With r²SCAN, we obtain for the Zr-Sn compound Zr5Sn3 (P63/mcm) a heat of formation of -0.63 eV atom⁻¹. When Zr5Sn3 (P63/mcm) is measured, the formation enthalpy is -569.6 kJ/mol (direct synthesis calorimetry).
Calculations on anhydrous lithium hydroxide (P4/nmm) with optB86b-vdW yield a calculated ΔE (lowest direct gap − fundamental gap, free-standing 1L) of 0.00 eV, a monolayer ionization potential of 5.23 eV, a vacuum level difference across the freestanding monolayer of 0.00 eV, a calculated ΔE_g (free-standing 1L − bulk) of -0.57 eV and a net magnetic moment per unit area of a freestanding monolayer of 0 μB per nm².
Calculations on Cs2Rh3Te4 (Fmmm) with PBE yield a heat of formation of -0.48 eV atom⁻¹.
With PBE, we obtain for the zirconium tin sulfide ZrSnS4 (P2/m) an atomic volume of 27.4 Å3/atom.
Calculations on Sc2Zr3Si3C (P63/mcm) with r²SCAN yield an atomic volume of 17.3 Å3/atom.
With r²SCAN, we obtain for La3B2N4 (Immm) a mass density of 6.40 g/cm^3, a signed distance to the hull of all other phases (positive above) of -17 meV per atom, an E_coh of 6.33 eV atom⁻¹ and a total DOS at the Fermi energy of 0.12 per eV per atom. As measured, it has a density of 6.42 g/cm³ (orthorhombic, calculated from X-ray cell, X-ray diffraction).
Calculations on Co2(PO4)F (I41/amd) with r²SCAN+U yield a heat of formation of -2.11 eV atom⁻¹.
Calculations on the rubidium manganese sulfide Rb2Mn3S4 (Ibam) with r²SCAN yield a heat of formation of -1.31 eV atom⁻¹.
With r²SCAN fit to orders, mean field, we obtain for Mn2TlSbTe (I4mm) (transition: Néel) a MFA antiferromagnetic transition temperature T_N by energy-mapping analysis of 1000 K.
Calculations on the Sc-Ti-Mn-Pt compound Sc2Ti2MnPt5 (Cmcm) with r²SCAN yield a net magnetization of 0.00 μB per atom.
Calculations on the yttrium gold antimonide YAuSb (P63/mmc) with r²SCAN yield a heat of formation of -0.99 eV atom⁻¹.
With r²SCAN+rVV10, we obtain for the cesium iron tin selenide CsFeSnSe3 (Fmmm) a heat of formation of -0.76 eV atom⁻¹.
With r²SCAN+U, we obtain for the cobalt vanadium oxide Co2VO4 (I41/amd) a mass density of 5.26 g/cm^3 and a signed distance to the hull of all other phases (positive above) of 46 meV per atom.
With r²SCAN+rVV10, we obtain for the potassium lutetium copper oxide K2Lu2CuO5 (P-3m1) (remark: the magnetic order is undecided) a largest atom-resolved magnetic moment of 0.60 Bohr magnetons, a magnetization of 0.08 T, a Fermi-level spin polarization magnitude of 100 % and an energy change from FM to the most stable non-FM ordering of 0.0 meV per magnetic atom.
Calculations on the copper magnesium iodide CuMgI3 (C222) with r²SCAN+rVV10 yield a calculated E_gap of 2.57 eV.
Calculations on vanadium(II) oxide (Pmmn) (compare: mixture) with LDA against the same mixture yield an E(compound) − E(competing-phase mixture) in DFT-LDA of 155 meV per atom.
With r²SCAN+rVV10, we obtain for BeHF (Aem2) an atomic volume of 9.9 Å3/atom.
With r²SCAN, we obtain for the Zr-Fe-Co compound ZrFe2Co3 (P6/mmm) a largest atom-resolved magnetic moment of 2.75 Bohr magnetons, a magnetization of 1.36 T, a Fermi-level spin polarization magnitude of 18 % and an energy change from FM to the most stable non-FM ordering of 147 meV per magnetic atom.
With r²SCAN, we obtain for the Rh-Be-Al compound Rh2BeAl (Fm-3m) a heat of formation of -0.92 eV atom⁻¹.
Calculations on the strontium calcium vanadium oxide SrCaVO4 (P4/nmm) with r²SCAN+U yield a mass density of 4.51 g/cm^3.
Calculations on the zirconium hydride Zr2H (P-3m1) with r²SCAN yield a heat of formation of -0.24 eV atom⁻¹.
Calculations on the silver vanadium sulfide AgV2S4 (C2/m) (double counting: fixed, kelvin: 600) with PBEsol+DMFT at 600 K with a fixed double counting, paramagnetic yield an energy gap from paramagnetic DMFT of 0.0 eV, an effective mass enhancement from dynamical mean-field theory of 2.2, an electronic specific heat coefficient γ per formula unit from dynamical mean-field theory of 53.3 mJ/(mol K²), a max. long-lived local moment m_z (DMFT, PM phase) of 1.1 Bohr magnetons and a largest instantaneous local magnetic moment along one axis from DMFT of 2.05 Bohr magnetons.
With r²SCAN+rVV10, we obtain for YInSe2Br2 (Pmm2) a net magnetization of 0.00 μB per atom.
With HSE06, we obtain for the lanthanum silver bismuth telluride LaAg2BiTe4 (P2/m) a calculated direct gap E_g^dir of 0.80 eV.